DFT results

Within PBEsol, Ba4ZnO5 in I4 is found to have a volume per atom of 18.7 Å3/atom.
Within PET-OMAD-S (machine-learned potential), Mg3In in P63/mmc is found to have a volume per atom of 22.0 Å3/atom.
Within HSE06, intermetallic Hf2ZrGa3 in Cmmm, No. 65 (biaxially strained by +1.5% in the (001) plane) is found to have a volume per atom of 18.7 Å3/atom.
Within PBEsol, V3Te in Pm-3m is found to have a volume per atom of 14.6 Å3/atom.
Within PBEsol, Mg2NCl in R-3m, No. 166 is found to have a volume per atom of 13.9 Å3/atom.
Within PBEsol+D3, BiSbAs2 in R3m is found to have a volume per atom of 26.2 Å3/atom.
Within r2SCAN+rVV10, intermetallic Pd5Hf in Cmmm, No. 65 is found to have a volume per atom of 15.4 Å3/atom.
intermetallic Ca2Pt3Sn in R-3m, No. 166 was studied in PBEsol, where its volume per atom equals 19.5 Å3/atom.
Within SOGGA11, monoclinic Ag2CO3 (pressurized to 12 GPa) is found to have a volume per atom of 11.7 Å3/atom. Experimentally, Ag2CO3 (P21/m) at ambient pressure has a volume of 12.57 Å³/atom (diffraction).
Within HSE06, the scandium cobalt rhodium silicide ScCoRhSi2 in I-4m2, No. 119 is found to have a volume per atom of 14.3 Å3/atom.
LaY2NO2 in P-3m1, No. 164 was studied in BEEF-vdW, where its volume per atom equals 15.4 Å3/atom.
the barium gallium selenide BaGa2Se4 in Cccm, No. 66 was studied in PET-OMat-S (machine-learned potential), where its volume per atom equals 30.4 Å3/atom.
D03 Fe3Ge (+2.4% strain applied along the [111] axis) was studied in PBEsol, where its volume per atom equals 11.3 Å3/atom. In the lab, unstrained Fe3Ge (P63/mmc) shows a volume of 12.21 Å³/atom (diffraction).
ordered Al0.2Ga0.8As in R3m, No. 160 was studied in PET-OMat-S (machine-learned potential), where its volume per atom equals 23.8 Å3/atom.
Within PET-OMat-S+D3(BJ) (machine-learned potential), Al3BP3As in Pmm2, No. 25 is found to have a volume per atom of 18.3 Å3/atom.
Within PBEsol, La3YTe4F4 in P2/m, No. 10 is found to have a volume per atom of 26.5 Å3/atom.
Within r2SCAN+rVV10, intermetallic Sr2Zn3Al5 in P-4m2, No. 115 is found to have a volume per atom of 20.8 Å3/atom.
Within N12, intermetallic MoRh6Sn in P4/mmm, No. 123 is found to have a volume per atom of 14.5 Å3/atom.
Within HISS, the iron palladium boride Fe3PdB2 in Fmm2, No. 42 is found to have a volume per atom of 10.1 Å3/atom.
the magnesium zirconium nitride MgZrN2 in R-3m, No. 166 (biaxially strained by -1% in the (0001) plane) was studied in PBEsol, where its volume per atom equals 11.1 Å3/atom.
Within GAM, B3N2P in I-4m2 (-1.5% biaxial strain in the (110) plane) is found to have a volume per atom of 7.5 Å3/atom.
TaWS2Te2 in P3m1 was studied in rev-vdW-DF2, where its volume per atom equals 22.9 Å3/atom.
the barium tin fluoride BaSnF6 in Fm-3m, No. 225 (biaxially strained by +1.6% in the (001) plane) was studied in PET-MAD-S 1.6 (machine-learned potential), where its volume per atom equals 24.7 Å3/atom.
intermetallic TaTi2MoCo2 in Fmm2, No. 42 was studied in r2SCAN, where its volume per atom equals 14.4 Å3/atom.
Within OFR2, ordered Mg0.5Cd0.5Te in Pmn21, No. 31 is found to have a volume per atom of 33.5 Å3/atom.
intermetallic ZnRuGa in Pmmm, No. 47 was studied in PBEsol, where its volume per atom equals 16.5 Å3/atom.
the tantalum vanadium nitride TaVN2 in Cmc21, No. 36 was studied in HSE06, where its volume per atom equals 9.6 Å3/atom.
Within r2SCAN+D3(BJ), the platinum nickel sulfide PtNiS4 in P2/m, No. 10 is found to have a volume per atom of 17.1 Å3/atom.
Cs2CoS2F in P-3m1, No. 164 was studied in PBEsol, where its volume per atom equals 21.1 Å3/atom.
Within HSE06, Na2InGaS4 in I-42m is found to have a volume per atom of 24.9 Å3/atom.
Ge3TiO8 in Pmmm, No. 47 was studied in PET-OMat-S (machine-learned potential), where its volume per atom equals 10.0 Å3/atom.
BiSeBr in P21/m, No. 11 was studied in PET-MAD-S 1.6+D3(BJ) (machine-learned potential), where its volume per atom equals 32.2 Å3/atom.